Computed values

- monoclinic La5 O12 Si2 in C2/m: hybrid DFT (HSE06) near-Fermi-level density of states (DOS, window half-width ≈ 0.4 eV) 0.331 states/eV per atom
- cubic Cu4 In1 Mn1 in F-43m, ferromagnetic alignment: OFR2 near-Fermi-level density of states (DOS, window half-width ≈ 0.4 eV) 0.344 states/eV per atom, spin polarization near the Fermi level 13.18 %, largest local magnetic moment (spin contribution) 3.959 μB; vs lab value: Cu4 In1 Mn1 (P63mc): ordered moment = 4.5 μB (for Mn, at 22 K, by neutron diffraction)
- monoclinic Cu2 Mg1 S2 Se1 Si1 Te1 in Cc: DFT-LDA near-Fermi-level density of states (DOS, window half-width ≈ 0.4 eV) 0.392 states/eV per atom
- tetragonal K1 O1 S2 V2 in P4/mmm, (001) plane strained biaxially by +0.8%: DFT (PBEsol) near-Fermi-level density of states (DOS, window half-width ≈ 0.4 eV) 0.355 states/eV per atom, largest local magnetic moment (spin contribution) 1.347 μB, energy difference ΔE with respect to the unstrained lattice 1.883 meV atom⁻¹, half-trace of the in-plane stress tensor (compression negative) 2.154 GPa
- HfZrTi2Pd4Cu4Ga4 in I-42m: DFT-LDA near-Fermi-level density of states (DOS, window half-width ≈ 0.4 eV) 0.435 states/eV per atom
- monoclinic Co4 In3 Sn3 in P2/c: HISS near-Fermi-level density of states (DOS, window half-width ≈ 0.4 eV) 0.363 states/eV per atom
- tetragonal Cd5 Fe1 Y1 in P4/mmm, (110) plane strained biaxially by +0.8%: hybrid DFT (HSE06) (remark: not the ground state) near-Fermi-level density of states (DOS, window half-width ≈ 0.4 eV) 0.463 states/eV per atom, largest local magnetic moment (spin contribution) 3.125 μB
- orthorhombic Al1 In2 Sb3 in Fmmm: hybrid DFT (HSE06) (remark: doubtful: the cells may differ in a second way, such as a distortion that only some of them made, so their differences needn't come from the stated change) near-Fermi-level density of states (DOS, window half-width ≈ 0.4 eV) 0.458 states/eV per atom
- monoclinic Nb1 Se3 Te1 Zr1 in Pm, biaxially strained by +3% in the (001) plane, cell otherwise fixed: hybrid DFT (HSE06) near-Fermi-level density of states (DOS, window half-width ≈ 0.4 eV) 0.467 states/eV per atom
- Zr5Al3C in P63/mcm: DFT (r2SCAN) near-Fermi-level density of states (DOS, window half-width ≈ 0.4 eV) 0.714 states/eV per atom
- W2S2TeSe in Imm2: DFT (PBEsol) near-Fermi-level density of states (DOS, window half-width ≈ 0.4 eV) 0.503 states/eV per atom
- cubic Cr5 Mg1 S8 in F-43m: DFT (PBEsol) near-Fermi-level density of states (DOS, window half-width ≈ 0.4 eV) 0.319 states/eV per atom, spin polarization near the Fermi level 96.10 %, largest local magnetic moment (spin contribution) 3.116 μB
- MgNi2Ga in Pm-3m: optB86b-vdW near-Fermi-level density of states (DOS, window half-width ≈ 0.4 eV) 0.540 states/eV per atom
- MnFe8Ni3 in Pmmm, at 7.5 GPa: DFT (r2SCAN) near-Fermi-level density of states (DOS, window half-width ≈ 0.4 eV) 0.637 states/eV per atom, spin polarization near the Fermi level -54.62 %, largest local magnetic moment (spin contribution) 3.434 μB
- Li5Ir6Al in Immm, on the lattice of Mg5Ir6Al: r2SCAN+SOC near-Fermi-level density of states (DOS, window half-width ≈ 0.4 eV) 0.990 states/eV per atom
- tetragonal Cu9 Ge1 In2 in P4/mmm, (110) plane strained biaxially by +2%: DFT (PBEsol) near-Fermi-level density of states (DOS, window half-width ≈ 0.4 eV) 0.311 states/eV per atom, energy difference ΔE with respect to the unstrained lattice 6.863 meV atom⁻¹, half-trace of the in-plane stress tensor (compression negative) 4.217 GPa
- Cr2NbVO8 in Pmmm: BLYP near-Fermi-level density of states (DOS, window half-width ≈ 0.4 eV) 0.370 states/eV per atom, spin polarization near the Fermi level 91.25 %, largest local magnetic moment (spin contribution) 2.550 μB
- YSe5 in Cmcm: r2SCAN+D3(BJ) near-Fermi-level density of states (DOS, window half-width ≈ 0.4 eV) 0.464 states/eV per atom
- tetragonal Ir3 Mn1 in I4/mmm, 120° magnetic spiral: DFT (r2SCAN) near-Fermi-level density of states (DOS, window half-width ≈ 0.4 eV) 0.795 states/eV per atom, largest local magnetic moment (spin contribution) 3.515 μB
- ScNi2Si3 in I4/mmm, +3% uniaxial strain along [100], other dimensions held: DFT (r2SCAN) near-Fermi-level density of states (DOS, window half-width ≈ 0.4 eV) 0.468 states/eV per atom, energy difference ΔE with respect to the unstrained lattice 9.139 meV atom⁻¹, uniaxial tensile stress (negative in compression) 6.996 GPa
- Ta2MoWSi2C6 in Cm, -1.2% biaxial strain in the (001) plane: hybrid DFT (HSE06) near-Fermi-level density of states (DOS, window half-width ≈ 0.4 eV) 0.253 states/eV per atom, energy difference ΔE with respect to the unstrained lattice 4.154 meV atom⁻¹, half-trace of the in-plane stress tensor (compression negative) -4.664 GPa
- hexagonal C2 Ga1 W3 in P63/mmc, under 4 GPa: MS2 near-Fermi-level density of states (DOS, window half-width ≈ 0.4 eV) 0.599 states/eV per atom
- Mn4Co8Sn3Si in R-3m, on the lattice of Mn4Co8Ge3Si: DFT (PBEsol) near-Fermi-level density of states (DOS, window half-width ≈ 0.4 eV) 0.427 states/eV per atom, spin polarization near the Fermi level 31.30 %, largest local magnetic moment (spin contribution) 3.025 μB
- rhombohedral Ca1 O8 Pd4 in R-3m: DFT (r2SCAN) (remark: doubtful: the average over energy may be far from the value at the Fermi level itself, and can even change the other way) near-Fermi-level density of states (DOS, window half-width ≈ 0.4 eV) 0.752 states/eV per atom
- orthorhombic Co2 Mn3 Ni2 Pt1 in Fmm2, (001) plane strained biaxially by +2.4%: HSEsol (remark: doubtful: the run may have ended in a false, metastable or unconverged electronic or spin state) near-Fermi-level density of states (DOS, window half-width ≈ 0.4 eV) 0.347 states/eV per atom, largest local magnetic moment (spin contribution) 3.983 μB
- orthorhombic Ru6 Si5 Ti1 in Cmmm: DFT (PBEsol) near-Fermi-level density of states (DOS, window half-width ≈ 0.4 eV) 0.201 states/eV per atom, Hill shear modulus 116.7 GPa, polycrystalline Young's modulus (Hill) 306.2 GPa, ν (Hill average) 0.312, aggregate compressional wave velocity V_P 6.989 km s⁻¹, polycrystalline transverse sound velocity 3.651 km s⁻¹
- La4CuO7 in C2/m: DFT (r2SCAN) near-Fermi-level density of states (DOS, window half-width ≈ 0.4 eV) 0.063 states/eV per atom
- Zr6CN4O in C2, +3% biaxial strain in the (001) plane: DFT (PBEsol) near-Fermi-level density of states (DOS, window half-width ≈ 0.4 eV) 0.316 states/eV per atom, energy difference ΔE with respect to the unstrained lattice 28.73 meV atom⁻¹, half-trace of the in-plane stress tensor (compression negative) 12.34 GPa
- Mo4Rh8Co3Ni in Cm: optB88-vdW near-Fermi-level density of states (DOS, window half-width ≈ 0.4 eV) 0.864 states/eV per atom, spin polarization near the Fermi level -2.81 %, largest local magnetic moment (spin contribution) 0.670 μB
- orthorhombic B6 Nb5 in Cmmm: DFT (r2SCAN) near-Fermi-level density of states (DOS, window half-width ≈ 0.4 eV) 0.272 states/eV per atom
- Co9ZnGa2 in P4/mmm: PBEsol+SOC near-Fermi-level density of states (DOS, window half-width ≈ 0.4 eV) 1.440 states/eV per atom, largest local magnetic moment (spin contribution) 1.546 μB, maximum absolute local orbital moment 0.117 μB
- orthorhombic S1 Se3 Zr2 in Pmm2: vdW-DF-C09 near-Fermi-level density of states (DOS, window half-width ≈ 0.4 eV) 0.437 states/eV per atom